formula	space group	case	theory	V/N [Å³/atom]	expt.
rhombohedral Pb3Cl3IBr2	R3	-	r²SCAN+rVV10	34.2	-
orthorhombic AuIn3	Pmm2	-	PET-MAD-S 1.6 (machine-learned potential)	23.7	-
α-TiCr2	-	+1.5% biaxial strain in the (001) plane	MACE-MPA-0 (machine-learned potential)	13.6	unstrained TiCr2 (P63/mmc): volume 14.05 Å³/atom (diffraction)
BaSrPd2Zn2	P-3m1	-	WC	24.3	-
trigonal AlSCl	P3m1	-	DFT (LDA)	21.9	-
CoGeN2	P63/mmc	-	DFT (LDA)	9.9	-
hexagonal HgGaSe	P-6m2	-	DFT (LDA)	24.4	-
orthorhombic Ti2BC	Amm2	-	DFT (r2SCAN)	9.8	-